Calculated properties

Crystal, Space group, System, Method, Remark, Volume [Å³/atom], measured
Bi1 Cu1 O1 Se1, P4/nmm, under 4 GPa, PET-OMat-S+D3(BJ) (machine-learned potential), -, 16.2, -
ordered Sn0.6Ge0.4, P4/mbm, -, DFT (PBE), -, 24.8, -
SrCuZnGe2, I-4m2, +0.75% biaxial strain in the (001) plane, DFT (PBE), -, 20.0, -
Mg4 O7 Zn3, R3m, under 2 GPa, CHGNet 0.3.0 (machine-learned potential), -, 9.7, -
Mn2 Na11 O9 Tl3, P3, -, PBE+U, -, 17.6, -
ordered W0.5Mo0.5S2, P-6m2, -, GFN1-xTB (tight binding), doubtful: it relaxed to a cell whose proportions differ from the given one's by over 8%, 17.3, -
SnGe6C, P3m1, +1% uniaxial strain along [0001], GFN1-xTB (tight binding), -, 21.9, -
BaCuHfO4, I4mm, -, MACE-MPA-0 (machine-learned potential), -, 13.8, -
Ge2 Ir1 Pt3 Si2, Pm, biaxially strained by +2% in the (001) plane, PET-MAD-S 1.6 (machine-learned potential), -, 15.9, -
Ge1 Sb1 Sc1 Se4, I-4m2, -, rev-vdW-DF2, -, 25.6, -
Ag1 Cu1 In1 Ir1, Pmmm, -, DFT (r2SCAN), -, 15.7, -
PbFCl-type ZrOS, -, biaxially strained by +2% in the (001) plane, DFT (r2SCAN), -, 14.1, unstrained ZrOS (P213): volume = 15.40 Å³/atom (diffraction)
Cu5 Ni1, P4/mmm, -, RPBE, -, 12.2, -
BaSnO3, R32, -, MACE-MPA-0 (machine-learned potential), -, 16.7, BaSnO3 (Pm-3m): volume = 13.87 Å³/atom (diffraction)
Au1 P3 Zn1, C2/m, -, DFT (PBEsol), -, 17.9, -
SnGe3, P63mc, +1% biaxial strain in the (0001) plane, DFT (PBEsol), -, 26.1, -